ZnSnAsP in Cc by r2SCAN => B0 68 GPa
tetragonal HfCuGa2 in P4/mmm by r2SCAN => B0 128 GPa
rhombohedral Cu3Ni3S8 in R-3m by r2SCAN => B0 107 GPa
cubic potassium metaantimonate (KSbO3) in Fd-3m by r2SCAN => B0 132 GPa
LaYInSn in Amm2 by r2SCAN => B0 60 GPa
tetragonal BaYB12 in P4/mmm by r2SCAN => B0 166 GPa
NaCl-type mercury selenide by r2SCAN => B0 67 GPa [experiment: HgSe (zincblende, F-43m): bulk modulus = 51.7 GPa]
trigonal Pd2IrTe6 in P-31m by r2SCAN+rVV10 => B0 63 GPa
cubic YMgRh2 in Fm-3m by r2SCAN => B0 119 GPa
cubic Sr8N4S in F-43m by r2SCAN+rVV10 => B0 43 GPa
hexagonal LaPt4Al6 in P-6m2 by r2SCAN => B0 150 GPa
monoclinic barium metavanadate (BaV2O6) in P2_1/c by r2SCAN => B0 72 GPa [experiment: BaV2O6 (C222): bulk modulus = 50 GPa (powder X-ray diffraction in a diamond anvil cell below 4 GPa)]
marcasite-type nickel diselenide in Pnnm by r2SCAN => B0 78 GPa
Cr2GeO4F2 in Pnma by r2SCAN+U => B0 123 GPa
rhombohedral BiInO2 in R-3m by r2SCAN => B0 125 GPa
BaPdIn6 in P4/mmm by r2SCAN => B0 53 GPa
cubic TaFeRu2 in Fm-3m by r2SCAN => B0 254 GPa
monoclinic Sn2OF2 in C2/m by r2SCAN+rVV10 => B0 26 GPa
Sr2Rh4InSn3 in P-4m2 by r2SCAN => B0 98 GPa
orthorhombic CaPdPtIn5 in Imm2 by r2SCAN => B0 72 GPa
Y3Ag4AsS8 in R-3m by r2SCAN => B0 71 GPa
triclinic C17H23NO4 in P1 by r2SCAN+rVV10 => B0 15 GPa
Ti3W(PO4)6 in R3 by r2SCAN => B0 63 GPa
hexagonal SrBi2O6 in P6_3/mcm by r2SCAN => B0 84 GPa